{"formula": "germanium telluride (GeTe)", "sg": "Cmcm", "xc": "LDA", "remark": "doubtful: it relaxed to a cell whose proportions differ from the given one's by over 8%; without LO-TO splitting", "top zone-centre optical mode [cm^-1]": 262, "experiment": "GeTe (rhombohedral, R3m): highest zone-centre phonon = 122 cm⁻¹ (A1 mode, Raman)"}
{"formula": "strontium titanate (SrTiO3)", "sg": "R-3", "case": "(10-10) biaxial strain, ε = +1.5%", "xc": "r²SCAN", "remark": "without LO-TO splitting", "top zone-centre optical mode [cm^-1]": 693, "experiment": "unstrained SrTiO3 (cubic perovskite, Pm-3m): highest zone-centre phonon = 544 cm⁻¹ (single crystal, 300 K, infrared ellipsometry)"}
{"formula": "InGaAlN3", "sg": "Cm", "xc": "PBEsol", "remark": "without LO-TO splitting", "top zone-centre optical mode [cm^-1]": 693}
{"formula": "4H-germanium", "sg": "P6_3/mmc", "case": "uniaxial strain ∥ [11-20]: -2.4%, transverse dimensions constant", "xc": "SG4", "remark": "without LO-TO splitting", "top zone-centre optical mode [cm^-1]": 295, "experiment": "unstrained Ge (diamond type, Fd-3m): highest zone-centre phonon = 301 cm⁻¹ (Raman scattering)"}
{"formula": "AgIrTe4", "sg": "P2/m", "case": "pressure: 1 GPa", "xc": "r²SCAN", "remark": "without LO-TO splitting", "top zone-centre optical mode [cm^-1]": 186}
{"formula": "Li3TaO4", "sg": "I-42m", "case": "on the lattice of Li3VO4", "xc": "AM05", "remark": "without LO-TO splitting", "top zone-centre optical mode [cm^-1]": 843}
{"formula": "La2NiZn", "sg": "Amm2", "case": "+3% biaxial strain in the (001) plane", "xc": "HSE06", "remark": "without LO-TO splitting", "top zone-centre optical mode [cm^-1]": 160}
{"formula": "CaO2Zn", "sg": "P3_121", "xc": "HISS", "remark": "without LO-TO splitting", "top zone-centre optical mode [cm^-1]": 654}
{"formula": "As3HgO6Tl", "sg": "R3", "xc": "HSE06", "remark": "without LO-TO splitting", "top zone-centre optical mode [cm^-1]": 845}
{"formula": "GePt3", "sg": "Pm-3m", "case": "in the Ni3Ge lattice", "xc": "r²SCAN", "remark": "without LO-TO splitting", "top zone-centre optical mode [cm^-1]": 360}
{"formula": "CuNb4", "sg": "C2/m", "xc": "PBEsol", "remark": "without LO-TO splitting", "top zone-centre optical mode [cm^-1]": 212}
{"formula": "BRe", "sg": "Pnma", "xc": "SevenNet-0 (machine-learned potential)", "remark": "without LO-TO splitting", "top zone-centre optical mode [cm^-1]": 588}
{"formula": "Au3GeSr2", "sg": "R-3m", "case": "(0001) biaxial strain, ε = -1.5%", "xc": "HSE06", "remark": "without LO-TO splitting", "top zone-centre optical mode [cm^-1]": 151}
{"formula": "CuGeSr", "sg": "P6_3/mmc", "xc": "optB88-vdW", "remark": "without LO-TO splitting", "top zone-centre optical mode [cm^-1]": 207}
{"formula": "Zr2Ti2GeSi", "sg": "P4mm", "case": "+2% biaxial strain in the (001) plane", "xc": "HSE06", "remark": "without LO-TO splitting", "top zone-centre optical mode [cm^-1]": 345}
{"formula": "wurtzite beryllium telluride", "sg": "P6_3mc", "case": "pressure: 4 GPa", "xc": "r²SCAN", "remark": "without LO-TO splitting", "top zone-centre optical mode [cm^-1]": 540, "experiment": "BeTe (F-43m): highest zone-centre phonon = 461 cm⁻¹ (film, Raman scattering)"}
{"formula": "In2Al5As4Bi3", "sg": "R3m", "xc": "MACE-MPA-0 (machine-learned potential)", "remark": "without LO-TO splitting", "top zone-centre optical mode [cm^-1]": 340}
{"formula": "LiS2Y", "sg": "I4_1/amd", "xc": "HSEsol+SOC", "remark": "without LO-TO splitting", "top zone-centre optical mode [cm^-1]": 302}
{"formula": "Mg4SeTe3", "sg": "P-4m2", "xc": "r²SCAN", "remark": "without LO-TO splitting", "top zone-centre optical mode [cm^-1]": 296}
{"formula": "Ag3Br5Na2", "sg": "C2/m", "xc": "PBEsol", "remark": "without LO-TO splitting", "top zone-centre optical mode [cm^-1]": 167}
{"formula": "Bi2O2ClI", "sg": "P4mm", "xc": "PBEsol", "remark": "without LO-TO splitting", "top zone-centre optical mode [cm^-1]": 456}
{"formula": "ordered NaAlS1.5Te0.5", "sg": "C2", "xc": "r²SCAN", "remark": "without LO-TO splitting", "top zone-centre optical mode [cm^-1]": 442}
{"formula": "CsI4In2Tl", "sg": "P2/m", "xc": "r²SCAN", "remark": "without LO-TO splitting", "top zone-centre optical mode [cm^-1]": 77}
{"formula": "GaKSe2", "sg": "C2/c", "case": "(001) biaxial strain, ε = +1.6%", "xc": "PBEsol", "remark": "without LO-TO splitting", "top zone-centre optical mode [cm^-1]": 280}
{"formula": "AgBC4N4", "sg": "P-43m", "xc": "PBEsol", "remark": "without LO-TO splitting", "top zone-centre optical mode [cm^-1]": 2269}
{"formula": "ordered In0.6Al0.4As0.2Sb0.8", "sg": "R3m", "xc": "SevenNet-l3i5 (machine-learned potential)", "remark": "without LO-TO splitting", "top zone-centre optical mode [cm^-1]": 318}
{"formula": "Li2TlAsI6", "sg": "R-3", "case": "+2% uniaxial strain along [0001]", "xc": "r²SCAN", "remark": "without LO-TO splitting", "top zone-centre optical mode [cm^-1]": 237}
{"formula": "ordered BaGa0.5Al0.5", "sg": "R3m", "case": "+4.5% biaxial strain parallel to (0001), zero out-of-plane strain", "xc": "HSE06", "remark": "without LO-TO splitting", "top zone-centre optical mode [cm^-1]": 254}
{"formula": "ordered Al0.25In0.75P0.75Sb0.25", "sg": "Pm", "case": "+2.4% [100] uniaxial strain", "xc": "r²SCAN", "remark": "without LO-TO splitting", "top zone-centre optical mode [cm^-1]": 412}
{"formula": "CrN3Sc2", "sg": "I4/mmm", "xc": "r²SCAN", "remark": "not the ground state; without LO-TO splitting", "top zone-centre optical mode [cm^-1]": 641}
{"formula": "orthorhombic antimony selenide", "case": "-1% [001] uniaxial strain", "xc": "HSE06+D3", "remark": "without LO-TO splitting", "top zone-centre optical mode [cm^-1]": 240, "experiment": "Sb2Se3 (Pnma): highest zone-centre phonon = 213 cm⁻¹ (at 300 K, by Raman spectroscopy, on a single crystal)"}
{"formula": "ordered K0.5Na0.5SnCl3", "sg": "R3", "xc": "PET-MAD-S 1.6 (machine-learned potential)", "remark": "without LO-TO splitting", "top zone-centre optical mode [cm^-1]": 266}